Computed values

B1 HfN by vdW-DF2 => compression modulus 240 GPa; vs lab value: bulk modulus = 306 GPa (rock salt, from single-crystal elastic constants)
H4 Mg10 O18 Si3 in Pnn2, orthorhombic by B3LYP => calculated minimum direct band gap 7.38 eV
alpha-SnSe in Pnma by optB88-vdW => lattice parameter a 11.757 Å, cell length b 4.208 Å, unit cell dimension c 4.545 Å; vs lab value: a = 11.507, b = 4.155, c = 4.447 Å (orthorhombic GeSe-type, Pnma setting, powder diffraction, on the paper's own axes)
rhombohedral SbI3 in R-3 by B3LYP (remark: it relaxed far from the starting structure) => calculated bandgap 3.77 eV; vs lab value: band gap = 2.1 eV (single crystal, 295 K, optical absorption)